DFT results

[PET-OMat-S (machine-learned potential)] GeAs₂S₂Te₂ in I-4m2: atomic volume = 24.0 A^3/atom
[LDA] InAlPSb in R3m: atomic volume = 26.4 A^3/atom
[GGA-PBE] TlNa₂AgO₂ in I4mm: enthalpy of formation = -0.86 eV atom⁻¹
[rVV10] Mo₂S₃Se in P3m1: length of lattice vector a = 3.249 Å, length of lattice vector c = 12.59 Å, mass per unit volume = 5.294 g/cc, ⟨d_NN⟩ = 2.459 Å
[GGA-PBEsol] gamma-TaNO, +2.25% axial strain along [010] at fixed cross-section: E(ε) − E(0) = 8.178 meV atom⁻¹, uniaxial tensile stress (negative in compression) = 8.873 GPa
[PBE+D3(BJ)] selenium (Se) in C2/m: mass per unit volume = 5.974 g/cc, ⟨d_NN⟩ = 2.666 Å, length of lattice vector a = 6.728 Å, cell length b = 3.792 Å, length of lattice vector c = 5.164 Å, lattice angle β of the conventional cell = 91.23 deg; vs measured: Se (phase not stated): density 4.79 g/cm³ (one of several solid forms)
[r²SCAN] Ag₂CoAl in P3m1, at 2.5 GPa (remark: doubtful): average band velocity magnitude at E_F = 6.232 10⁵ m/s
[GGA-PBEsol] NbVN₂ in Pmmn: mass per unit volume = 7.586 g/cc, ⟨d_NN⟩ = 2.102 Å
[GLLB-SC] KBiZr₂O₆ in Pmm2, at 10 GPa: theoretical electronic band gap = 6.37 eV
[r²SCAN] GeSi₂ in I-4m2: elastic-constant Debye temperature T_D = 526.7 K
[GGA-PBEsol] SnCdSeTe in R3m: enthalpy of formation = -0.35 eV atom⁻¹
[SevenNet-l3i5 (machine-learned potential)] B2 TiRu in Pm-3m: atomic volume = 14.7 A^3/atom; vs measured: volume 14.42 Å³/atom (diffraction)